Computed values

Calculations on BiInTe3 (P3m1) with r²SCAN+rVV10 yield a total magnetic moment per atom of 0.0 μ_B/atom.

Calculations on D03 CoFe3 (Fm-3m) with DFT (PBE) yield a total magnetic moment per atom of 2.3 μ_B/atom. In the lab, Fe0.75Co0.25 (alloy, Im-3m) shows a saturation moment per atom of 2.45 μB (magnetization).

Calculations on tetragonal Mn2MgN2 (P4_2/nmc) with r2SCAN meta-GGA yield a total magnetic moment per atom of 0.0 μ_B/atom.

With HSE06 hybrid DFT, we obtain for ilmenite-type magnesium metastannate a total magnetic moment per atom of 0.0 μ_B/atom.

With DFT (PBE), we obtain for tetragonal CrCd4Te5 (I-4) a total magnetic moment per atom of 0.4 μ_B/atom.

With r2SCAN meta-GGA, we obtain for hexagonal CrMo2B6 (P6/mmm) a total magnetic moment per atom of 0.0 μ_B/atom.

With r2SCAN meta-GGA, we obtain for orthorhombic BeLu2O4 (Pnma) a total magnetic moment per atom of 0.0 μ_B/atom.

With r²SCAN+rVV10, we obtain for tetragonal ThSiTe (I4/mmm) a total magnetic moment per atom of 0.0 μ_B/atom.

With r2SCAN meta-GGA, we obtain for Ba3MgSi2O8 (P-3m1) a total magnetic moment per atom of 0.0 μ_B/atom.

With r2SCAN meta-GGA, we obtain for tetragonal K3CrO4 (potassium chromate(V)) (I-42m) a total magnetic moment per atom of 0.0 μ_B/atom.

Calculations on InI3 (C2/m) with optB86b-vdW yield a total magnetic moment per atom of 0.0 μ_B/atom.

Calculations on rhombohedral Th5Bi2S13 (R-3m) with r²SCAN+rVV10 yield a total magnetic moment per atom of 0.0 μ_B/atom.